First-principles data

InGa2AlTe4 [P3m1] by PET-OMat-S+D3(BJ) (machine-learned potential) -> compression modulus 27 GPa
MoSSe, 2D sheet by LDA (remark: doubtful) -> electron affinity 4.55 eV
Ti3Al5 [Pmmm], under uniaxial strain of -1% in the [100] direction by LDA -> DOS within ~0.2 eV of EF 0.569 states/eV per atom
CdZnSSe [P-6m2] by HSEsol -> calculated bandgap 2.08 eV; vs measured: Cd0.5Zn0.5S0.5Se0.5 (wurtzite, P63mc): band gap 2.45 eV (film, 300 K, optical transmission)
stumpflite (PtSb) by PW91 -> DOS within ~0.2 eV of EF 0.458 states/eV per atom, average Fermi velocity 7.587 10⁵ m/s
Ti2Mo3Co3 [Amm2] by PBE -> ΔEf 0.10 eV per atom
TaNb2CN2 [Immm], +1.5% (001) biaxial strain by MACE-MPA-0 (machine-learned potential) -> E(ε) − E(0) 5.447 meV per atom, direction-averaged in-plane stress σip (positive for tension) 5.217 GPa
VMoN2 [P-6m2], +2% biaxial strain in the (0001) plane by PBEsol -> unit-cell parameter a 2.835 Å, cell parameter along the c axis 10.79 Å, density ρ 7.736 g/cm³, avg. NN distance rNN 2.104 Å, shortest N nearest-neighbour distance 2.066 Å, d_max from N to its first coordination shell 2.175 Å
brucite-type H2FeO2 by rVV10 -> net magnetic moment μ 0.80 μB per atom
TiTaRu2 [Fm-3m], at 12 GPa by r²SCAN -> calculated bandgap 0.00 eV
RuVO4 [Cmmm] by PBE -> atomic volume 10.2 Å³/atom
Ge2Si3C5 [R3m] by TPSS (remark: doubtful: it includes the strain energy of another functional's geometry) -> ΔEf -0.05 eV per atom
boron nitride [P-6m2], initial space group P-6m2 by rev-vdW-DF2 -> ΔEf -1.37 eV per atom; vs measured: BN (phase not stated): formation enthalpy -60.7 kcal/mol, or -1.32 eV/atom (powder, 298 K, combustion calorimetry)
CaLiO2 [P4/mmm] by PBE+D4 -> DOS within ~0.4 eV of EF 0.657 states/eV per atom, highest zone-center phonon frequency of the computed cell 626.9 cm⁻¹
NbW3Se8 [Pmm2], -3% (010) biaxial strain by LDA -> atomic volume 18.9 Å³/atom
Li2VCrO4 [C2/m], under uniaxial strain of +1.5% in the [001] direction by PBE -> atomic volume 8.9 Å³/atom